Computed values

formula; symmetry; case; functional; remark; result; observed
Cd2SnS3; P-3m1, No. 164; -; PBEsol; -; lowest zone-center optical phonon frequency (negative if imaginary) 66.84 cm^-1; -
Pb4C3Ge; P-4m2, No. 115; at 4 GPa; rSCAN; doubtful; DOS within ~0.2 eV of EF 0.173 states/eV per atom; -
MoPb2; P6222, No. 180; -; PBE; without LO-TO splitting; highest-frequency Γ mode without LO–TO splitting 150 cm^-1; -
SrCaHf2O6; P4/mmm, No. 123; -; PBE; doubtful; harmonic average of the effective mass of holes over crystal directions 1.287 m_e; -
zinc-blende ZnS; F-43m, No. 216; +1% biaxial strain in the (111) plane; GW (G0W0@PBE); -; theoretical VBM–CBM gap 3.3 eV; unstrained ZnS (zincblende, F-43m): band gap 3.68 eV (300 K)
AlGa2N3; Cc, No. 9; -1.5% uniaxial strain along [100], other dimensions held; PBE0@PBE; -; theoretical lowest direct bandgap 4.546 eV; AlGa2N3 (alloy, P63mc): band gap 4.09 eV (film, photoluminescence peak)
HfTa3Si4; Pm, No. 6; -; PBEsol; -; ΔHf -0.6 eV atom⁻¹; -
HfSSe; C2/m, No. 12; at 4.5 GPa; rev-vdW-DF2; without LO-TO splitting; highest-frequency Γ mode without LO–TO splitting 320 cm^-1; -
Sc2Pd3Al3; P-4m2, No. 115; +2.25% biaxial strain in the (001) plane, other dimensions held; LDA; -; DOS within ~0.2 eV of EF 0.779 states/eV per atom; -
NiCu3As2; P-4m2, No. 115; -; RPBE; -; theoretical VBM–CBM gap 0.0 eV; -
Zn3InGaO6; R3m; +1.5% uniaxial strain along [0001]; PBE; -; me* 0.16 m_e; unstrained Zn3InGaO6 (R-3m): electron mass 0.2 m_e (Seebeck coefficient against carrier density)
BiInGa2O6; P-3m1, No. 164; -; PBE; -; atomic volume 13 A^3/atom; -